Calculated properties

Calculations on Al4PAs3 in Amm2, no. 38 with PBEsol+D3(BJ) (remark: without LO-TO splitting) yield an ω_max(Γ) of 415 cm⁻¹. Calculations on Ge5C in P3m1, no. 156 with PBEsol yield a direction-averaged ω_p of 1.587 eV, an ab-plane unscreened plasma frequency of 1.873 eV, a c-axis unscreened plasma energy of 0.737 eV, a directionally averaged resistivity–mean free path product of 107.2 10⁻¹⁶ Ω m², a ρ_0λ within the basal plane of 80.15 10⁻¹⁶ Ω m² and a ρ_0λ along c of 330.8 10⁻¹⁶ Ω m². With B3LYP, we obtain for La2YLuO6 in P3m1, no. 156 (-1.5% biaxial strain in the (0001) plane) a theoretical lowest direct band-gap energy E_dir of 6.280 eV. With MACE-MPA-0 (machine-learned potential), we obtain for HfZrGeO6 in P3m1, no. 156 (remark: without LO-TO splitting) an ω_max(Γ) of 584 cm⁻¹. Calculations on YbTiWO6 in P4mm, no. 99 with r2SCAN yield an average volume per atom of 12.7 Å^3/atom. Calculations on LaScAl2O6 in I-42m, no. 121 with SevenNet-l3i5 (machine-learned potential) yield an average volume per atom of 10.4 Å^3/atom. Measurements on unstrained BeO (wurtzite, P63mc) find a band gap of 10.6 eV. With GW (G0W0@PBEsol), we obtain for bromellite (BeO) (-1% biaxial strain in the (0001) plane) a theoretical electronic band gap of 10.56 eV. With PET-OMAD-S (machine-learned potential), we obtain for Pb3C2Ge in P3m1, no. 156 a G_Hill of 19.74 GPa, a Young's modulus (Voigt–Reuss–Hill average) of 53.58 GPa, a C11 of 86.65 GPa, a C12 of 45.46 GPa, a C13 of 51.22 GPa and a C33 of 95.35 GPa.